Calculated properties

When NaCl is calculated with PBE0, the volume per atom is 23 A^3/atom. In experiments on NaCl (Fm-3m), the volume is 22.19 Å³/atom (diffraction).
When HgCdTe₂ [P-4m2, tetragonal] is calculated with r²SCAN+rVV10, the modulus of elasticity in shear is 13 GPa and the Young modulus is 36 GPa.
When ZrNI [Amm2] is calculated with r²SCAN+rVV10, the density ρ is 5.55 g/cc, the ΔE vs. competing phases is 59 meV/atom and the cohesive energy is 5.68 eV/atom. Experiment gives ZrNI (FeOCl type, Pmmn) a density of 5.31 g/cm³ (X-ray density, X-ray powder diffraction).
We ran rev-vdW-DF2 on SbSeI [R-3m] and found that its net magnetic moment μ is 0.0 μB per atom.
We ran r²SCAN on Cs₂AgAlC₆ [Imm2, orthorhombic] and found that its heat of formation is 0.3 eV/atom.
When Ca₄CoO₅ [R-3m, rhombohedral] is calculated with r²SCAN+U+rVV10, the net magnetic moment μ is 0.0 μB per atom.
We ran r²SCAN on HfFe₂Si₂ [Pbcm, orthorhombic] and found that its heat of formation is -0.5 eV/atom.
When Na2CoMnO4 [Imma] is calculated with the learned potential PET-OMATPES, at its own relaxed structure and not DFT's, the MLIP-relaxed volume is 9.85 A^3/atom, the MLFF-predicted E_form after MLFF relaxation is -1.772 eV/atom and the ML-potential decomposition energy (negative if stable, all structures relaxed with the same potential) is 61 meV/atom.